EAM (force field) gives Pd₃Ni₅ (I4/mmm, tetragonal) a mean atomic volume of 12.6 Å3/atom.
PET-MAD-S 1.6 (machine-learned potential) gives Ga₇P₄Sb₃ (Cm, monoclinic) a mean atomic volume of 23.6 Å3/atom.
PBE gives HgFe₁₂Mg₁₆ (Cm, monoclinic) a mean atomic volume of 16.5 Å3/atom.
LDA predicts that Cr4MoN5 (P-6m2) has a mean atomic volume of 8.2 Å3/atom.
EAM (force field) gives Al₄Cu₂Ni₃Pt (P3m1, trigonal) (+0.5% (101̄0) biaxial strain) a mean atomic volume of 14.9 Å3/atom.
GFN1-xTB (tight binding) predicts that Cu₃BrI₂ (Cc, monoclinic) has a mean atomic volume of 28.0 Å3/atom.
SCAN predicts that Cr₂Zr₄C₃N₃ (P4mm, tetragonal) (FM) (remark: doubtful: the cell isn't fully relaxed) has a mean atomic volume of 11.6 Å3/atom.
SCC-DFTB (tight binding) gives R8 Si (R-3) (+0.5% uniaxial strain along [0001]) a mean atomic volume of 18.2 Å3/atom. Experiment gives unstrained Si (Fd-3m) a volume of 20.02 Å³/atom (300 K, diffraction).
r2SCAN gives ordered Ga₀.₅Al₀.₅N (P3m1, trigonal) (-1.5% (112̄0) biaxial strain) a mean atomic volume of 10.7 Å3/atom.
AM05 gives rock-salt AgBr (Fm-3m) (+1% biaxial strain in the (111) plane) a mean atomic volume of 23.6 Å3/atom. Measurements on unstrained AgBr (Fm-3m) find a volume of 24.07 Å³/atom (diffraction).
PBE predicts that Ti₂NiPt₃Si₂ (Pm, monoclinic) has a mean atomic volume of 14.9 Å3/atom.
MACE-MPA-0 (machine-learned potential) gives Au₄LaRbO₈ (I4̄, tetragonal) (-3.6% (001) biaxial strain) a mean atomic volume of 14.4 Å3/atom.
Stillinger-Weber (force field) predicts that Zn2SeTe (P3m1) has a mean atomic volume of 25.6 Å3/atom.
rigid-ion Morse (force field) gives rutile SnO₂ (-3% (001) biaxial strain) a mean atomic volume of 11.5 Å3/atom. As measured, unstrained SnO2 (P42/mnm) has a volume of 11.91 Å³/atom (diffraction).
r2SCAN+D3(BJ) predicts that SnGeO₃ (C2/m, monoclinic) (+1.5% (001) biaxial strain) has a mean atomic volume of 13.8 Å3/atom.
PBEsol predicts that InRh₄Fe₃ (Pmmm, orthorhombic) has a mean atomic volume of 13.8 Å3/atom.
MACE-MPA-0 (machine-learned potential) gives cristobalite-type BAsO4 (I-4) a mean atomic volume of 12.3 Å3/atom. Experiment gives BAsO4 (I-4) a volume of 11.26 Å³/atom (diffraction).
MACE-MPA-0 (machine-learned potential) gives KCsO (F4̄3m, cubic) (-0.8% (111) biaxial strain) a mean atomic volume of 29.0 Å3/atom.
SevenNet-l3i5 (machine-learned potential) gives InBiO₂Te (I4mm, tetragonal) a mean atomic volume of 19.5 Å3/atom.
PBE gives Pb2SnTiO6 (P4/mmm) a mean atomic volume of 13.4 Å3/atom.
PET-OMAD-S (machine-learned potential) predicts that ordered SnS₀.₅Se₀.₅ (R3̄m, rhombohedral) (-3% (101̄0) biaxial strain) has a mean atomic volume of 24.3 Å3/atom.
PET-OMat-S (machine-learned potential) gives AlRuLa₂O₆ (P4/mmm, tetragonal) (P = 6 GPa) a mean atomic volume of 11.5 Å3/atom.
PBEsol gives ZrBa₂GeO₆ (Fm3̄m, cubic) a mean atomic volume of 13.1 Å3/atom.
PBE gives TaMo (Pm-3m) a mean atomic volume of 16.8 Å3/atom.